Simulation summary

When Ag6ScZr in P-6m2, #187 is calculated with DFT-PBEsol, the enthalpy of formation is -0.10 eV/atom.
We ran DFT-PBE on zinc-blende FeN (110) in F-43m, #216 (7.5 Å thick) (remark: doubtful) and found that its electron work function is 5.08 eV.
We ran DFT-PBEsol on RuMoSi (110) in F-43m, #216 (10.2 Å thick) and found that its electron work function is 4.46 eV.
We ran DFT-PBEsol on Al substituting for Sn in SnSi2O6 in C2 (1 in 4) (remark: doubtful) and found that its substitution energy is -1.83 eV.
We ran DFT-PBEsol on As incorporated on the S sublattice (site 2 of 3) in ordered CdS0.75Te0.25 in P3m1, #156 (substitution level 1/12) and found that its substitution energy is 1.74 eV.
When a neutral vacant Zn site in ZnCdSSe in P3m1, #156 (36-atom supercell, -1.5% in-plane biaxial strain, (0001)-oriented in the ordered crystal's frame) is calculated with DFT (LDA), the mean radial displacement of the defect's first coordination shell (positive outward) is -0.090 Å and the maximum host-atom displacement is 0.309 Å.
We ran PET-OMAD-S (machine-learned potential) on ordered In0.2Ga0.8P in Imm2, #44 and found that its compression modulus is 75 GPa.
When Bi2Sb2Te5Se in Pm, #6 is calculated with PET-OMAD-S+D3(BJ) (machine-learned potential), the arithmetic mean of the Voigt and Reuss shear moduli is 21.33 GPa, the VRH Young's modulus is 55.37 GPa, the largest normal-mode wavenumber at the simulation cell's Brillouin-zone center is 163.2 1/cm and the ΔH_mix relative to BiSbTe3 (R3m) and BiSbSe3 (R3m) is 5.609 meV per atom.
When ZnBa3P2S (110) in P4/mmm, #123 (9.9 Å thick) is calculated with DFT-PBEsol (remark: doubtful: it includes the strain energy of another functional's geometry), the E_surf is 0.45 J m⁻².
We ran DFT-PBEsol on Nb incorporated on the Ti sublattice in TiSi in Cmmm, #65 (+1.2% (100) epitaxial strain, dopant fraction 1/16) and found that its a-axis length is 3.573 Å, its b lattice parameter is 4.176 Å, its lattice constant c is 3.831 Å, its average of the 12 shortest interatomic distances from the doping site is 2.756 Å and its change in cell volume per atom is 0.074 %.
As measured, BN (hexagonal (h-BN), P63/mmc) has a smallest direct gap of 6.4 eV (film, 300 K, photocurrent spectroscopy). We ran HSE06@PBE on BN (110) in F-43m, #216 (3.8 Å thick) and found that its calculated E_g (direct) is 2.153 eV.
When the (11-20) surface of alpha-MoB2 in P6/mmm (9.1 Å film) is calculated with vdW-DF-cx, the electron work function is 5.46 eV.
We ran DFT-PBEsol on LuNaS2 (11-20) in R-3m, #166 (7.7 Å thick) and found that its E_surf is 0.88 J m⁻².
When TiZrPb2O6 in I4mm, #107 is calculated with SevenNet-0 (machine-learned potential), the enthalpy of formation is -2.40 eV/atom.
We ran DFT-PBEsol on neutral interstitial Se in BiNaSe2 in R3m, #160 (32 atoms/cell) and found that its total spin moment m_s of the cell is 2 μ_B and its largest local magnetic moment (spin contribution) is 0.449 μ_B.
When NaLiH4O2Cl2 in Cmcm is calculated with SevenNet-0 (machine-learned potential), the average volume per atom is 13.1 Å3/atom.